DFT results

- alpha-quartz SiO2 (#154), +4.5% shear deformation between [1-100] and [0001]: DFT-PBEsol theoretical lowest direct bandgap 5.973 eV [lab value: unstrained SiO2 (P42/mnm): optical gap 8.75 eV (single crystal, 290 K, optical absorption threshold)]